DFT results

tetragonal LaAgTa₂O₇ (I4̄m2) by r2SCAN+D3(BJ) → orientationally averaged effective hole mass (harmonic average) 2.354 m_e
cubic Ba₂ZrTiO₆ (Fm3̄m), -1.5% uniaxial strain along [111], other dimensions held by DFT (r2SCAN) (remark: doubtful) → orientationally averaged effective hole mass (harmonic average) 1.243 m_e
orthorhombic Pb₂GaVO₆ (Pmm2) by DFT (PBEsol) → orientationally averaged effective hole mass (harmonic average) 0.555 m_e
R-phase bismuth ferrite by DFT (PBEsol) → orientationally averaged effective hole mass (harmonic average) 2.920 m_e, max. atomic spin moment m_s 3.456 μ_B [experiment: ordered moment 3.9 μB (for Fe, give or take 0.2, including the spin that spreads onto neighbouring oxygen, at 5 K, by inelastic neutron scattering, on a single crystal)]
SnC3O8 (C2) by DFT-LDA → orientationally averaged effective hole mass (harmonic average) 2.970 m_e
Hf2Zr3O10 (I4/mmm), -1% biaxial strain in the (001) plane by DFT (PBE) → orientationally averaged effective hole mass (harmonic average) 0.743 m_e, E_strained − E_unstrained 4.499 meV atom⁻¹, avg. in-plane stress (+ = tension) -6.202 GPa
orthorhombic Cs₂Pb₂Br₃I₃ (Cmmm) by DFT (PBE) → orientationally averaged effective hole mass (harmonic average) 0.151 m_e
α-quartz-type iron phosphate (P3₁21), -0.5% biaxial strain in the (11-20) plane by DFT (PBEsol) (remark: not the ground state; doubtful: the result may have an error that comes from the set-up or the analysis) → orientationally averaged effective hole mass (harmonic average) 4.024 m_e
monoclinic MgSn₃O₄ (Cm) by PBE+D3 → orientationally averaged effective hole mass (harmonic average) 1.611 m_e
orthorhombic K₄ZnSb₂ (C222₁) by WC (remark: doubtful) → orientationally averaged effective hole mass (harmonic average) 1.673 m_e
monoclinic lutetium orthovanadate (LuVO₄) (P2₁), on the lattice of LuNbO4 by DFT (PBE) (remark: doubtful) → orientationally averaged effective hole mass (harmonic average) 2.153 m_e
monoclinic Ga₄TeSe₂S (Cm), -2.4% biaxial strain in the (001) plane by DFT (PBEsol) (remark: doubtful: the gap is so narrow that the bands may be inverted) → orientationally averaged effective hole mass (harmonic average) 0.268 m_e
orthorhombic Mg₂Cd₃ZnTe₆ (C222), -0.5% uniaxial strain along [100] by DFT (PBE) → orientationally averaged effective hole mass (harmonic average) 0.265 m_e, E_strained − E_unstrained 0.081 meV atom⁻¹, σ (uniaxial, tension positive) -0.122 GPa
Ba2PbTi3O9 (P4/mmm), at 5 GPa by DFT (PBE) (remark: doubtful) → orientationally averaged effective hole mass (harmonic average) 1.516 m_e
PbZrO2Se (P4/mmm) by DFT (PBEsol) → orientationally averaged effective hole mass (harmonic average) 0.169 m_e
orthorhombic AgInAsCl (I2₁2₁2₁), +2% biaxial strain in the (001) plane by DFT (PBE) (remark: doubtful: the gap is so narrow that the bands may be inverted) → orientationally averaged effective hole mass (harmonic average) 0.483 m_e
Sn₃GeSSe₇, 2D sheet, +2% biaxial strain in its plane by DFT (PBE) → orientationally averaged effective hole mass (harmonic average) 0.380 m_e, E_strained − E_unstrained 7.696 meV atom⁻¹, mean normal membrane stress (tension positive) 1.441 N/m
aluminum arsenide (AlAs), +0.5% biaxial strain in the (001) plane by DFT (PBE) → orientationally averaged effective hole mass (harmonic average) 0.224 m_e, E_strained − E_unstrained 0.367 meV atom⁻¹, avg. in-plane stress (+ = tension) 0.525 GPa
cubic KLaTi₂O₆ (Fm3̄m) by DFT (PBE) (remark: doubtful) → orientationally averaged effective hole mass (harmonic average) 1.287 m_e
rhombohedral IGZO (InGaZnO₄) (R3m), +1% biaxial strain in the (0001) plane by DFT (PBE) → orientationally averaged effective hole mass (harmonic average) 1.101 m_e
orthorhombic zirconium titanate (ZrTiO₄) (Cmmm), -1% biaxial strain in the (001) plane by DFT (PBE) → orientationally averaged effective hole mass (harmonic average) 1.959 m_e, E_strained − E_unstrained 2.733 meV atom⁻¹, avg. in-plane stress (+ = tension) -3.419 GPa
tetragonal HfTiS₄ (P4̄m2) by DFT (PBEsol) (remark: doubtful: the gap is so narrow that the bands may be inverted) → orientationally averaged effective hole mass (harmonic average) 0.232 m_e
orthorhombic Ge₃N₂O₃ (Cmc2₁) by AM05 (remark: doubtful) → orientationally averaged effective hole mass (harmonic average) 1.004 m_e
BaAl2HfO6 (R32) by DFT (PBEsol) → orientationally averaged effective hole mass (harmonic average) 1.044 m_e
SiO2 (C2), -3% uniaxial strain along [010] by DFT (PBEsol) (remark: doubtful) → orientationally averaged effective hole mass (harmonic average) 4.534 m_e
cubic SnSiO₃ (Pm3̄m) by DFT (r2SCAN) → orientationally averaged effective hole mass (harmonic average) 0.411 m_e, G_VRH 131.5 GPa, Hill-averaged Young's modulus 331.1 GPa, C11 313.0 GPa, C12 187.2 GPa
tetragonal Al₃As₂Sb (I4̄m2) by DFT-LDA → orientationally averaged effective hole mass (harmonic average) 0.215 m_e, G_VRH 38.45 GPa, Hill-averaged Young's modulus 96.89 GPa, C11 126.6 GPa, C12 26.52 GPa
monoclinic Ge₃SiO₈ (C2), +2% biaxial strain in the (001) plane by DFT-LDA → orientationally averaged effective hole mass (harmonic average) 2.525 m_e, E_strained − E_unstrained 0.779 meV atom⁻¹, avg. in-plane stress (+ = tension) 0.763 GPa
SnGeSSe, 2D sheet by PW91 → orientationally averaged effective hole mass (harmonic average) 0.198 m_e
GeSi5C5Sn (R3), +1% biaxial strain in the (0001) plane by DFT (PBEsol) → orientationally averaged effective hole mass (harmonic average) 0.622 m_e, E_strained − E_unstrained 3.440 meV atom⁻¹, avg. in-plane stress (+ = tension) 4.213 GPa
trigonal Si₃P₄ (P31c) by DFT (PBEsol) → orientationally averaged effective hole mass (harmonic average) 1.413 m_e, G_VRH 34.11 GPa, Hill-averaged Young's modulus 87.05 GPa, C11 116.3 GPa, C12 44.91 GPa
SnGe3Se2S2 (Pm), +1.5% biaxial strain in the (001) plane by PW91 → orientationally averaged effective hole mass (harmonic average) 0.524 m_e